Calculated properties

crystal, space group, system, method, remark, result, experimental value
ordered Hf0.5Ti0.5Si2(010) surface, Amm2, 3.6-Å-thick slab, PBEsol, doubtful: it includes the strain energy of another functional's geometry, surface energy per unit area 2.22 J/m^2, -
PdCs2I6, Fm-3m, "neutral palladium-site vacancy, supercell size: 36 atoms, reference: pure elements", PBE, doubtful: it includes the strain energy of another functional's geometry, formation energy 2.80 eV, -
CoLiO2, P4/mmm, -, SevenNet-0 (machine-learned potential), -, volume per atom 8.7 Å^3/atom, CoLiO2 (R-3m): volume 8.06 Å³/atom (diffraction)
ordered BeCdSe1.5Te0.5, Pmm2, -, PBE+D3(BJ), -, effective mass of electrons 0.13 m₀, -
GaCaSr3LiAs4, Cm, -, PET-OMat-S (machine-learned potential), -, formation enthalpy -1.00 eV per atom, -
ordered Si0.5Sn0.25Ge0.25, P-4m2, "neutral germanium-on-silicon antisite, supercell size: 32 atoms, reference: pure elements", MACE-MPA-0 (machine-learned potential), -, formation energy -0.14 eV, -
4H-Cu, P63/mmc, "(0001) surface, 4.1 Å film", RPBE, -, calculated band gap 0.00 eV, "bulk Cu (phase not stated): band gap 0 eV (a metal, no gap)"
IrPtSi2, Pmn21, "(100) surface, 5.3 Å film", r2SCAN+rVV10, doubtful: it includes the strain energy of another functional's geometry, surface energy per unit area 2.32 J/m^2, -
Sn2Si2Ge3C, Fmm2, -, MACE-MPA-0 (machine-learned potential), -, G_Hill 21.32 GPa; Young's modulus (Voigt–Reuss–Hill average) 57.18 GPa; highest phonon frequency at q = 0 for the cell used in the calculation 527.2 cm⁻¹; enthalpy of mixing ΔH_mix from the P-4m2 end members SnSiGe2 and SnSiC2 99.88 meV/atom, -
PdNi4, C2/m, -, SevenNet-0 (machine-learned potential), -, formation enthalpy 0.06 eV per atom, -
Rh, -, "film with its surfaces parallel to the (111) planes, thickness ≈ 9 Å, Co substituted for the outermost Rh", WC, -, net magnetization 1.24 μ_B/atom, -
Cd(001) surface, I4/mmm, 13.1-Å-thick slab, r²SCAN, -, average nearest-neighbor distance 2.964 Å; distance between the top and bottom atomic planes of the slab 11.65 Å; minimum atomic pair distance r_min 2.898 Å, -
AlTlF4, I4/mcm, -, PBEsol, -, calculated maximum gap around the Fermi energy 4.117 eV; calculated electronic gap between occupied and empty levels 4.117 eV, -
NaBeAs, P63/mmc, "(11-20) surface, 7.6 Å film", r²SCAN, -, average nearest-neighbor distance 2.358 Å; distance between the top and bottom atomic planes of the slab 6.050 Å; minimum atomic pair distance r_min 2.046 Å, -
ordered Sn0.25Si0.25Ge0.5(11-20) surface, P3m1, "H-passivated thin film, t = 6.2 Å", LDA, doubtful: it includes the strain energy of another functional's geometry, surface formation energy with respect to the bulk and H2 molecules 0.092 J/m^2, -
h-MgO, P63/mmc, "(11-20) surface, 10.5 Å film", PBEsol, -, VBM depth below vacuum 5.29 eV, MgO (Fm-3m): ionisation energy 6.7 eV (MIES)